Computed values

the study of doping limits (r2SCAN+rVV10, against HSE06's band edges) predicts that beta-GeSe2 [P21/c] has an n-type doping limit below the conduction band minimum of -0.10 eV, a p-type doping limit relative to the valence band maximum of 0.01 eV and a larger of the n-type and p-type doping limits of 0.01 eV.
r2SCAN+rVV10 predicts that B2O6SrZr [R-3, #148] has a heat of formation of -3.21 eV atom⁻¹.
r2SCAN gives titanium diphosphide [Pnma, #62] a rigidity modulus of 96 GPa and a Young modulus of 234 GPa.
r2SCAN predicts that the yttrium aluminum vanadium oxide Y11Al20VO48 [F222, #22] has a heat of formation of -3.52 eV atom⁻¹.
HSE06+D3 predicts that the aluminum bismuth arsenide Al2BiAs [I-42d, #122] has an atomic volume of 25.9 A^3/atom.
optB86b-vdW predicts that the bismuth telluride Bi3Te4 [R-3m, #166] has an atomic volume of 34.3 A^3/atom.
r2SCAN predicts that the lithium silver titanium fluoride LiAgTiF6 [P-31c, #163] has an atomic volume of 13.2 A^3/atom.
r2SCAN gives the dilute limit of Sn doping in Fe2Co5 intermetallic [C2/m, #12] a dissolution energy of tin of 0.90 eV, a solution enthalpy ΔH_sol of Sn at the solid solubility limit of 0.90 eV and a V(cell with one Sn solute) − V(pristine cell) of 8.4 Å^3.
HSE06 gives LiMgO4Sb [Imma, #74] a heat of formation of -2.03 eV atom⁻¹.
r2SCAN gives LaMgNi2 intermetallic [Pnma, #62] a ρ_calc of 5.98 g/cm3, a signed distance to the hull of all other phases (positive above) of 35 meV atom⁻¹, a cohesive energy of 3.94 eV atom⁻¹ and a DOS(E_F) of 0.65 per eV per atom.
r2SCAN+U gives B2FeLaO6 [R-3, #148] a bulk modulus of 152 GPa.
r2SCAN gives Li3DyPd8Sn4 intermetallic [P4/mmm, #123] (remark: 4f moments left out) a net magnetic moment μ of 0.00 μB/atom.
HSE06 gives SrSmGa3O7 [Cmm2] a ρ_calc of 5.51 g/cm3 and a signed distance to the hull of all other phases (positive above) of 9 meV atom⁻¹.
r2SCANh gives Mg8Zn7Si17As32 [I-4] (no spin) a ρ_calc of 4.07 g/cm3.
r2SCAN+rVV10 predicts that Sc5SiTe5 [C2/m, #12] has an elongation of the equilibrium crystal shape of 1.13, a Wulff shape flatness of 1.095, an area fraction of the dominant facet family in the Wulff shape of 36 %, a mean specific surface energy of the Wulff polyhedron of 0.62 J m⁻², a 5 nm particle formation energy of -1.168 eV atom⁻¹ and a sphericity (Wulff construction) of 0.83.
r2SCAN gives Mn2Ir intermetallic [P4/mmm, #123] a bulk modulus of 155 GPa.
r2SCAN gives a Fe interstitial defect (Fe_i) in platinum boride Pt13B2 [P-1, #2] an excess volume of the cell with one added Fe atom over the pristine cell of 15.7 Å^3 and a net cell magnetic moment change ΔM for one added Fe atom of 4.38 μB.
In the lab, SnO2 (P42/mnm) shows a formation enthalpy of -581 kJ/mol (cassiterite, 298 K). r2SCAN+rVV10 predicts that rutile tin(IV) oxide has a heat of formation of -1.95 eV atom⁻¹.
Experimentally, KYbSe2 (R-3m) has an ordered moment of 0.58 μB (single crystal, for Yb, nuclear Schottky anomaly in zero-field heat capacity). r2SCAN+rVV10 predicts that potassium ytterbium selenide [R-3m, #166] has a maximum on-site magnetic moment of 0.68 μB, a magnetization of 0.00 T, an absolute DOS spin polarization at E_F of 0.00 % and a lowest energy among non-FM spin configurations, referenced to FM of -5 meV per magnetic atom.
r2SCAN gives the (010) surface of TaMnB3 [Cmcm] (remark: on (010), O next to Mn, H to B and Mn) a DFT-r2SCAN reaction barrier for H2O dissociation from the adsorbed molecular precursor of 0.79 eV, a H2O dissociation barrier starting from the gas-phase molecule at the r2SCAN level of 0.29 eV and a r2SCAN TS energy for H2O dissociation relative to the gas-phase molecule and clean surface of 0.292 eV.
In experiments on CdTe (F-43m), the density is 5.854 g/cm³ (given as specific gravity) and the cohesive energy is 2.08 eV per atom (β, 298 K). r2SCAN+rVV10 predicts that zinc-blende CdTe [F-43m] has a ρ_calc of 5.75 g/cm3 and a cohesive energy of 2.43 eV atom⁻¹.
r2SCAN predicts that Pd2AgAu intermetallic [R3m, #160] has a rigidity modulus of 44 GPa and a Young modulus of 122 GPa.
In experiments on Al2O3 (sapphire, R-3c), the band gap is 9.0 eV. HSE06 gives Al2O3 [Pna21] a computed direct band gap of 7.00 eV.
G0W0@r2SCAN gives the silver magnesium aluminum sulfide AgMg2AlS4 [I-42m, #121] a computed E_g (G0W0) of 4.11 eV.
r2SCAN gives Hf9W4Ni intermetallic [P6_3/mmc, #194] a rigidity modulus of 62 GPa and a Young modulus of 163 GPa.
r2SCAN with the RPA's correction predicts that a neutral O vacancy (V_O) in ordered Mg0.5Cd0.5O [R-3m, #166] has a RPA-corrected E_f(V_O) of 4.51 eV.
r2SCAN gives CsNaSe [P4/nmm] a bulk modulus of 20 GPa.
the study of a defect (r2SCAN, against HSE06's band edges) gives a Na interstitial defect (Na_i) in 3C-carborundum [F-43m, #216] an E_form (mid-gap Fermi level, growth conditions favoring the defect) of 6.31 eV and an interstitial formation energy at mid-gap (elemental reference) of 6.31 eV.
r2SCAN+rVV10 gives a (114) slab of thallium manganese chloride Tl2MnCl4 [I4/mmm, #139] an E_surf of 0.34 J m⁻².
r2SCAN predicts that SrPd2Tl2 intermetallic [Pnma, #62] has a net magnetic moment μ of 0.00 μB/atom.
r2SCAN+rVV10 predicts that the bismuth cadmium selenide Bi4CdSe7 [P-3m1, #164] has a ρ_calc of 7.43 g/cm3, a signed distance to the hull of all other phases (positive above) of 3 meV atom⁻¹ and a cohesive energy of 3.02 eV atom⁻¹.
r2SCAN predicts that the (331) surface of LiRh2As [Fm-3m] has an E_surf of 1.11 J m⁻².